formula	space group	system	method	computed band gap [eV]	experimental value
WSSe	-	sheet, -0.75% biaxial strain in its plane	WC	1.78	-
Ga1 N4 Sc2 Y1	I4/mmm, no. 139	-	PBE0	2.23	-
NaGeI3	R3m	-	LDA	1.05	-
As1 Cl2 Cs1 Sr2	P-6m2, no. 187	[0001]–[1-100] shear strain: +2.25%	GW (G0W0@PBE)	1.08	-
Ag1 Cl2 F2 In1	P4mm, no. 99	under an applied pressure of 3 GPa	LDA (VWN)	0.00	-
N2 Na5 Ni1 S1	P4/mmm, no. 123	-	r2SCAN	0.00	-
cubic perovskite strontium titanium oxide	-	under uniaxial strain of +2.4% in the [111] direction, other dimensions fixed	LDA	1.71	unstrained SrTiO3 (Pm-3m): band gap = 3.2 eV (powder, photoelectrochemical photocurrent spectrum)
ordered Ta0.5Nb0.5P	Pmm2, no. 25	ε_[100] = +1%, uniaxial	LDA	0.00	-
Cs1 Ga1 O2	Fd-3m, no. 227	under an applied pressure of 10 GPa	HSE06@PBE	5.61	-
Al1 As1 Ba2 Se6	P4/mmm, no. 123	-	PW91	0.00	-
γ-silver monoiodide	-	+3% isotropic strain within the (001) plane	GW (G0W0@PBE)	2.27	unstrained AgI (zincblende, F-43m): band gap = 2.8 eV
orthorhombic NaTaO3	Pnma	-	WC	2.69	band gap = 4.0 eV (orthorhombic perovskite)
ilmenite-type zinc metatitanate	R-3, no. 148	-	HSEsol	4.69	band gap = 3.1 eV
KCuH3	I4/mcm	-1.5% biaxial strain in the (001) plane	HSE06	0.00	-
SiCO4	P2	+3% biaxial strain in the (001) plane	HSE06@PBE	8.30	-
Fe1 Mn1 Pd1 Pt1	Pmmm, no. 47	-	r2SCAN	0.00	-
tetragonal PbTiO3	P4mm	+0.75% biaxial strain in the (100) plane	PBE0	3.61	-
C2 Lu1 Ni1	Amm2, no. 38	-	revTPSS	0.00	-
Cu1 O2 Tl1	R-3m, no. 166	-	HSE06	0.00	-
HgZn3Te4	P3m1	-	PBEsol	0.44	-
luzonite Ga0.75Al0.25As	P-43m, no. 215	-	HSE06+D3(BJ)-ATM	1.64	Ga0.75Al0.25As (alloy, F-43m): band gap = 1.81 eV (film, 300 K, direct, reflectivity)
ordered Mg0.25Zn0.75O	Pmm2, no. 25	-3% (001) biaxial strain, out-of-plane dimension fixed	LAK	2.05	Mg0.25Zn0.75O (alloy, wurtzite, P63mc): band gap = 3.8 eV (film, 300 K, optical absorption)
Cl3 La2 N1	Ibam, no. 72	-	HSE06@PBE	4.70	-
WPtSe4	P2/m	-	r2SCAN+rVV10	0.00	-
2H-gallium monosulfide	-	ε_[1-100] = +1.5%, uniaxial	HSE06@PBE	2.14	unstrained GaS (P63/mmc): band gap = 2.5 eV
Al2 In1 N3	Cc, no. 9	-1.5% isotropic strain within the (001) plane	HSE06@PBE	3.41	-
Bi2 Ge2 Te5	Cm, no. 8	-	AM05	0.24	-
C2 Si1 W1	P3m1, no. 156	-	TPSS	0.00	-
antifluorite K2O	Fm-3m	-	GW (G0W0@LDA)	3.54	-
Li1 N1 Ru1	P63mc, no. 186	+1.6% isotropic strain within the (0001) plane	PBE0	1.33	-
As5 Ga3 In4 P2	R3m, no. 160	-	PBE	0.00	-
SiC (carborundum)	F-43m, no. 216	lattice fixed to that of GeC	GW (G0W0@LDA)	2.23	unstrained SiC (β (cubic, 3C), F-43m): band gap = 2.3 eV